Calculated properties

## WB2 (space group R-3m, no. 166)
mBEEF results
volume: 9.0 Å³ per atom
experiment: WB2 (P6/mmm): volume = 8.03 Å³/atom (diffraction)

## BiTi2 (space group I4/mmm, no. 139)
HISS results
calculated band gap: 0.00 eV

## InLuS2 (space group P63/mmc, no. 194)
DFT-r2SCAN results
mean electron mass: 0.37 electron masses

## NiAuFe (space group I4mm, no. 107)
DFT-HSE06 results
volume: 14.2 Å³ per atom

## Li2CdI4 (space group C2/m)
PET-OMat-S (machine-learned potential) results
energy of formation: -1.04 eV per atom

## Ru3TaB (space group Pm-3m, no. 221)
DFT-HSE06 results
calculated band gap: 0.00 eV

## Ga2TeS (space group P63mc)
HSE06+D3 results
calculated smallest direct gap: 1.460 eV

## Al3GaSb2Bi2 (space group Fmm2, no. 42), -1% strain applied along the [010] axis
DFT-r2SCAN results
lowest optical phonon at the zone centre (negative if imaginary): 53.70 cm⁻¹

## MgPt5P (space group P4/mmm)
DFT-r2SCAN results
volume: 15.2 Å³ per atom

## Ga3InAs2Sb2 (space group Amm2, no. 38), at p = 4 GPa
PBEsol+D3 results
calculated band gap: 0.00 eV

## AlYSc2N4 (space group P4mm, no. 99)
HISS results
volume: 11.6 Å³ per atom

## NbTaHfC3 (space group P4mm, no. 99)
DFT-PBEsol results
volume: 11.4 Å³ per atom